{"compound": "2H-YCuO2", "system": "bismuth at the copper position, 1 in 8", "method": "DFT-r2SCAN", "lattice parameter a [Å]": 3.521, "c-axis length [Å]": 11.63, "mean distance between the dopant and its 2 nearest neighbours [Å]": 2.245, "lattice volume change on a per-atom basis [%]": 2.009}
{"compound": "MgV2O4", "space_group": "R3m", "system": "Au substituting for Mg (4-fold site), 1 in 4", "method": "mBEEF", "remark": "doubtful: it includes the strain energy of another functional's geometry", "ΔE_sub [eV]": 6.71}
{"compound": "VNi2Zn", "space_group": "P4/mmm", "system": "(110) surface, 3.6 Å film", "method": "mBEEF", "average DOS within approximately ±0.2 eV of the Fermi level [states/eV per atom]": 1.014}
{"compound": "Fe2CoNi4", "space_group": "R3m", "system": "(11-20) surface, 6.2 Å film", "method": "MEAM (force field)", "γ_surf [J/m²]": 2.12}
{"compound": "(010)-oriented W3Mo2Ni surface", "space_group": "Amm2", "system": "4.8 Å film", "method": "DFT-HSE06", "calculated energy band gap [eV]": 0.00}
{"compound": "AlInGa10P8As4", "space_group": "Cm", "method": "SOGGA", "calculated energy band gap [eV]": 1.07}
{"compound": "(110)-oriented Cu8Al surface", "space_group": "I4/mmm", "system": "10.8 Å film", "method": "TM", "remark": "doubtful", "average DOS within approximately ±0.2 eV of the Fermi level [states/eV per atom]": 0.398}
{"compound": "La2ScAlO6", "space_group": "P21/c", "method": "B3LYP", "calculated largest energy gap near the Fermi level [eV]": 6.345, "calculated HOMO-LUMO energy gap ΔEHL [eV]": 6.345}
{"compound": "(100)-oriented TiNb4 surface", "space_group": "C2/m", "system": "13.4 Å film", "method": "DFT-r2SCAN", "γ_surf [J/m²]": 2.51}
{"compound": "Pb4MgSe5", "space_group": "I4", "method": "DFT-r2SCAN", "formation energy per atom [eV atom⁻¹]": -0.81}
{"compound": "MgTiTa", "space_group": "P4/nmm", "method": "DFT-r2SCAN", "lattice parameter a [Å]": 3.285, "c-axis length [Å]": 10.69}
{"compound": "Cu2ZnSnS4", "space_group": "I-42m", "method": "DFT-r2SCAN", "average volume per atom [A^3/atom]": 19.8, "expt.": "Cu2ZnSnS4 (I-4): volume = 20.02 Å³/atom (293 K, diffraction)"}
{"compound": "Ti4Mo", "space_group": "P-1", "system": "neutral titanium on the molybdenum site, 30-atom cell, Ti-rich", "method": "DFT-r2SCAN", "E_form [eV]": 0.30}
{"compound": "(010)-oriented K2BeO2 surface", "space_group": "P21/c", "system": "11.5 Å film", "method": "DFT-HSE06", "calculated energy band gap [eV]": 3.02}
{"compound": "D03-ordered Fe3Al", "system": "ruthenium at the aluminum position, 1 in 8", "method": "DFT-r2SCAN", "average DOS within approximately ±0.4 eV of the Fermi level [states/eV per atom]": 0.698, "DOS spin polarization near EF [%]": -49.15, "cell spin magnetic moment [Bohr magnetons]": 62.37, "largest atomic spin magnetic moment [Bohr magnetons]": 2.730}
{"compound": "MoN", "space_group": "P3m1", "system": "Sb substituting for Mo, 1 in 18", "method": "optPBE-vdW", "remark": "doubtful: it includes the strain energy of another functional's geometry", "ΔE_sub [eV]": 3.89}
{"compound": "Ca2Pd3AuAs4", "space_group": "P-4m2", "system": "neutral arsenic vacancy (site 3 of 3), 40-atom cell", "method": "TASK", "average DOS within approximately ±0.4 eV of the Fermi level [states/eV per atom]": 0.382}
{"compound": "Ag2V2TiS6", "space_group": "C2/m", "method": "PET-MAD-S 1.6 (machine-learned potential)", "shear modulus (VRH average) [GPa]": 15.87, "aggregate Young's modulus Y (VRH) [GPa]": 43.89, "Poisson's ratio (Hill)": 0.383, "longitudinal acoustic velocity (polycrystalline average) [km s⁻¹]": 4.421, "polycrystalline shear wave velocity [km s⁻¹]": 1.927, "elastic-constant Debye temperature TD [K]": 239.9}
{"compound": "Hf2TaMoSi2", "space_group": "Pmc21", "method": "rMS-RPBEl", "remark": "doubtful: it includes the strain energy of another functional's geometry", "formation energy per atom [eV atom⁻¹]": -0.72}
{"compound": "MgNi5", "space_group": "Cmmm", "system": "(100) surface, 10.7 Å film", "method": "DFT-HSE06", "remark": "doubtful: the run may have ended in a false, metastable or unconverged electronic or spin state", "work function [eV]": 4.00}
{"compound": "Ba2Zn2GeSn", "space_group": "P-6m2", "method": "DFT-r2SCAN", "lattice parameter a [Å]": 4.565, "c-axis length [Å]": 9.882, "mass per unit volume [g cm⁻³]": 5.556, "mean nearest-neighbor separation [Å]": 2.941, "mean separation ⟨d⟩ between tin and its 3 closest neighbors [Å]": 2.636}
{"compound": "chalcopyrite CuAlSe2", "space_group": "I-42d", "system": "Ru substituting for Cu, 1 in 8", "method": "DFT-r2SCAN", "cell spin magnetic moment [Bohr magnetons]": 3, "largest atomic spin magnetic moment [Bohr magnetons]": 2.056}
{"compound": "Rh2ZnSn4", "space_group": "R-3m", "system": "silver at the zinc position, 1 in 4", "method": "DFT-HSE06", "average DOS within approximately ±0.4 eV of the Fermi level [states/eV per atom]": 0.327}
{"compound": "(11-20)-oriented TiPdGe surface", "space_group": "P63mc", "system": "4.2 Å film", "method": "DFT-r2SCAN", "mean nearest-neighbor separation [Å]": 2.573, "film thickness (nucleus to nucleus) [Å]": 2.493, "shortest interatomic distance [Å]": 2.540}
{"compound": "(100)-oriented SrCuGaSi2 surface", "space_group": "I-4m2", "system": "4.3 Å film", "method": "HSEsol", "remark": "doubtful", "work function [eV]": 3.56}
{"compound": "(100)-oriented Ba2CdAsBi surface", "space_group": "Cmc21", "system": "9.4 Å film", "method": "SCAN", "E_vac − E_CBM [eV]": 2.91}
{"compound": "(010)-oriented LuBiO4 surface", "space_group": "C2/c", "system": "10.9 Å film", "method": "r2SCAN+D4", "γ_surf [J/m²]": 1.59}
{"compound": "Sc6Ga2N", "space_group": "Fm-3m", "method": "r2SCAN+SOC", "average DOS within approximately ±0.4 eV of the Fermi level [states/eV per atom]": 0.859}
{"compound": "Zr6CuAs2", "space_group": "P-62m", "method": "DFT-HSE06", "average DOS within approximately ±0.2 eV of the Fermi level [states/eV per atom]": 0.643}
{"compound": "MgMo3S4", "space_group": "P-1", "system": "scandium at the magnesium position, 1 in 4", "method": "DFT (LDA)", "remark": "doubtful: the moment doesn't fit the electron count, so bands are partly filled on this k-mesh", "calculated largest energy gap near the Fermi level [eV]": 0.884, "calculated HOMO-LUMO energy gap ΔEHL [eV]": 0.000}
{"compound": "BaSc2ZrO6", "space_group": "Pmn21", "system": "lead at the barium position, 1 in 4", "method": "r2SCAN+rVV10", "remark": "doubtful: it includes the strain energy of another functional's geometry", "ΔE_sub [eV]": 3.98}
{"compound": "Pt3Sn4", "space_group": "R-3m", "system": "lead at the tin position (7-fold site), 25% Pb", "method": "optB88-vdW", "average DOS within approximately ±0.4 eV of the Fermi level [states/eV per atom]": 0.358}